Task: estimate the r²SCAN result for ordered Cd0.5Hg0.25Zn0.25Se0.75S0.25 (Pmm2, #25) (under biaxial strain of -1.2% in the (001) plane).
Answer: volume 26.2 Å³ per atom

Q: What does HISS give for FeRhNi4 (Amm2, #38) (remark: doubtful)?
A: The volume is 12.6 Å³ per atom.

Q: What does OFR2 give for MgTaIr2 (I4/mmm, #139)?
A: The volume is 15.2 Å³ per atom.

Q: What does SevenNet-0 (machine-learned potential) give for ZnCrO3 (R-3, #148)?
A: The volume is 10.4 Å³ per atom.

Q: What does GGA-PBEsol give for ordered Mg0.5Cd0.5Te0.5S0.5 (Pm, #6)?
A: The volume is 28.3 Å³ per atom.

Q: What does HSE give for K2NaBi (P63/mmc, #194) (under biaxial strain of -2% in the (0001) plane)?
A: The volume is 38.7 Å³ per atom.

Task: estimate the PET-OMat-S (machine-learned potential) result for V2In (I4/mmm, #139) (uniaxial [001] strain of +3%).
Answer: volume 16.5 Å³ per atom

Task: estimate the r²SCAN result for TiSn3C4 (R3m).
Answer: volume 15.3 Å³ per atom

Experimentally, unstrained PdSn2 (I41/acd) has a volume of 21.37 Å³/atom (diffraction).
Task: estimate the PET-OMAD-S (machine-learned potential) result for PdSn2 (Fm-3m, #225) (uniaxial [001] strain of +1.5%).
Answer: volume 22.4 Å³ per atom

Task: estimate the LDA result for HfNb3Zn4 (I4/mmm).
Answer: volume 15.5 Å³ per atom

Q: What does GGA-PBEsol give for ordered GaP0.5Sb0.5 (Cm, #8)?
A: The volume is 24.0 Å³ per atom.

Q: What does r²SCAN give for ordered Ga0.5Al0.5P0.75Sb0.25 (C2, #5)?
A: The volume is 22.3 Å³ per atom.

Task: estimate the GGA-PBEsol result for ordered In0.5Ga0.5S (P21/m, #11) (under biaxial strain of +2.4% in the (010) plane).
Answer: volume 27.9 Å³ per atom

Measurements on Pd2B (Pnnm) find a volume of 12.47 Å³/atom (diffraction).
Q: What does HSE give for Pd2B (P63/mmc, #194)?
A: The volume is 12.4 Å³ per atom.

Task: estimate the LDA result for ZrTiS4Br4 (C2).
Answer: volume 23.6 Å³ per atom

Task: estimate the EAM (force field) result for TaAl2 (P6/mmm, #191) (remark: doubtful: it relaxed to a cell whose proportions differ from the given one's by over 8%).
Answer: volume 18.1 Å³ per atom

Q: What does r²SCAN give for ordered GeS0.2Se0.4Te0.4 (Cm, #8)?
A: The volume is 25.1 Å³ per atom.

Task: estimate the SevenNet-l3i5+D3(BJ) (machine-learned potential) result for ordered InSiTe1.5S1.5 (Cm, #8).
Answer: volume 25.9 Å³ per atom

Task: estimate the LDA result for Cs2ZnSiTe4 (I-42m, #121).
Answer: volume 34.1 Å³ per atom

Q: What does r2SCAN+D3(BJ)+SOC give for RbZnGaBr6 (P312, #149)?
A: The volume is 32.4 Å³ per atom.

Task: estimate the GGA-PBEsol result for VZr2TiN4 (Cmmm, #65).
Answer: volume 10.6 Å³ per atom

Task: estimate the r²SCAN result for Ba2MgIn3 (Cm, #8) (under biaxial strain of -0.75% in the (001) plane).
Answer: volume 32.7 Å³ per atom

Q: What does AM05 give for NaAuZn2Sn (I4mm, #107)?
A: The volume is 20.3 Å³ per atom.

Task: estimate the GGA-PBEsol result for L21 NbFe2Al (under biaxial strain of -1% in the (110) plane).
Answer: volume 12.3 Å³ per atom

Experimentally, K2PtS2 (Immm) has a volume of 23.82 Å³/atom (diffraction).
Q: What does MACE-MPA-0 (machine-learned potential) give for K2PtS2 (Cmc21, #36)?
A: The volume is 25.5 Å³ per atom.

Task: estimate the MACE-MPA-0 (machine-learned potential) result for Sc2NiTl (P4/mmm).
Answer: volume 19.7 Å³ per atom

Q: What does HSE give for IrN2 (P21/c, #14) (under biaxial strain of +1.2% in the (010) plane)?
A: The volume is 9.2 Å³ per atom.

Q: What does HSE give for Zn2SnGeN4 (Pc)?
A: The volume is 12.4 Å³ per atom.

Task: estimate the GGA-PBEsol result for Ba2TiGeO6 (Fm-3m, #225).
Answer: volume 12.2 Å³ per atom

Task: estimate the GGA-PBEsol result for ordered TaGe0.5Si1.5 (Amm2, #38).
Answer: volume 14.8 Å³ per atom

Q: What does GGA-PBEsol give for Mg2PtCu (P4/mmm, #123)?
A: The volume is 15.2 Å³ per atom.

Q: What does HSE give for Cs2Rb2OAt2 (I4/mmm, #139)?
A: The volume is 46.1 Å³ per atom.